1. tetragonal Ga$_{2}$MoW$_{2}$ (space group P4/mbm), keeping the Ta$_{2}$MoGa$_{2}$ lattice: r2SCAN calculated E$_{gap}$ 0.00 eV
2. orthorhombic AgAuCd$_{4}$Zr$_{2}$ (space group Amm2), keeping the Zr$_{2}$AgAuZn$_{4}$ lattice: HSE06 calculated E$_{gap}$ 0.00 eV
3. ScGe2 (space group Cmcm), -0.8% biaxial strain in the (001) plane: HISS calculated E$_{gap}$ 0.00 eV [experimental value: unstrained ScGe2 (Cmcm): band gap 0 eV (a metal, no gap)]
4. rhombohedral RbSe$_{2}$Yb (space group R-3m), +0.5% biaxial strain parallel to (0001): CAM-B3LYP (remark: 4f levels left out) calculated E$_{gap}$ 5.69 eV
5. rhombohedral silver arsenate (space group R3c): GW (G0W0@HSE06) calculated E$_{gap}$ 1.80 eV [experimental value: Ag3AsO4 (P-43n): band gap 1.55 eV (powder, diffuse reflectance)]
6. tetragonal CdNaPS$_{4}$ (space group I-4): GW (G0W0@HSE06) calculated E$_{gap}$ 4.82 eV
7. monoclinic Cr$_{10}$W (space group C2/m): PBEsol calculated E$_{gap}$ 0.00 eV
8. rhodium: LDA (VWN) calculated E$_{gap}$ 0.00 eV [experimental value: band gap 0 eV (a metal, no gap)]
9. YW4Cu3O12 (space group Im-3): r2SCAN+rVV10 calculated E$_{gap}$ 0.00 eV
10. trigonal Cs$_{2}$H$_{6}$MnNa (space group P-3m1), ε$_{biax}$ = +3% in the (0001) plane, all other strains zero: HSE06 (remark: doubtful: the k-points may have missed a band edge, or a crossing of bands) calculated E$_{gap}$ 2.53 eV
11. PdAuIn2 (space group P-3m1): HSE12s calculated E$_{gap}$ 0.00 eV
12. hexagonal BaCu$_{2}$Pt$_{3}$ (space group P6/mmm): HSE06 calculated E$_{gap}$ 0.00 eV
13. rhombohedral Cl$_{6}$InNa$_{2}$Sc (space group R3), +2.25% [1-100] uniaxial strain: HSE06 calculated E$_{gap}$ 3.69 eV
14. orthorhombic Ag$_{2}$GeO$_{4}$Pb (space group I222): LDA calculated E$_{gap}$ 0.61 eV
15. triclinic C$_{14}$H$_{12}$F$_{12}$I$_{2}$N$_{2}$ (space group P-1), pressure: 2 GPa: HSE06+D3(BJ) calculated E$_{gap}$ 5.19 eV
16. rhombohedral Ba$_{6}$N$_{6}$ORe$_{2}$ (space group R-3): SOGGA calculated E$_{gap}$ 0.00 eV
17. orthorhombic GeSeTe$_{3}$Zr (space group Cmc2$_{1}$): HSE06+D3(BJ) calculated E$_{gap}$ 0.93 eV
18. rhombohedral CdMn$_{3}$Se$_{2}$Te$_{2}$ (space group R3m), keeping the CdZn$_{3}$Se$_{2}$Te$_{2}$ lattice: r2SCAN calculated E$_{gap}$ 0.22 eV
19. orthorhombic Ag$_{5}$La$_{4}$Zn (space group Amm2): HISS calculated E$_{gap}$ 0.00 eV
20. rhombohedral Ni$_{4}$Sn (space group R-3m): HSE06 calculated E$_{gap}$ 0.00 eV
21. monoclinic GeO$_{2}$S$_{2}$Sr$_{2}$ (space group C2/m): HSE12s calculated E$_{gap}$ 3.42 eV
22. triclinic C$_{14}$H$_{14}$N$_{4}$O$_{4}$ (space group P-1), ε$_{biax}$ = +4.5% in the (100) plane, all other strains zero: GAM calculated E$_{gap}$ 1.66 eV
23. trigonal CoH$_{6}$K$_{2}$Mg (space group P-3m1), pressure: 7.5 GPa: HSE06 calculated E$_{gap}$ 0.00 eV
24. double perovskite strontium aluminum tantalate, -2% [110] uniaxial strain: TPSS calculated E$_{gap}$ 3.68 eV
25. Ni4InSn2Sb (space group I4/mmm): rev-vdW-DF2 calculated E$_{gap}$ 0.00 eV
26. orthorhombic Mo$_{5}$Nb$_{3}$ (space group Imm2): r2SCAN calculated E$_{gap}$ 0.00 eV
27. triclinic C$_{17}$H$_{22}$B$_{10}$ (space group P-1), pressure: 4 GPa: rVV10 calculated E$_{gap}$ 1.61 eV
28. orthorhombic Cl$_{6}$NS$_{2}$Sb (space group Immm), pressure: 6 GPa: HSE06+D3 calculated E$_{gap}$ 2.20 eV
29. CsKIn2F6 (space group R3): GLLB-SC calculated E$_{gap}$ 4.99 eV
30. C6H18AlCl3N2 (space group Pnma), [100] axis strained uniaxially by +2%: HSE06+D3 calculated E$_{gap}$ 7.35 eV
31. MgZn6Se5Te2 (space group R3m), +1.6% biaxial strain in the (0001) plane: HSE06 calculated E$_{gap}$ 1.33 eV
32. orthorhombic Pd$_{6}$TiY (space group Pmm2): r2SCAN+SOC calculated E$_{gap}$ 0.00 eV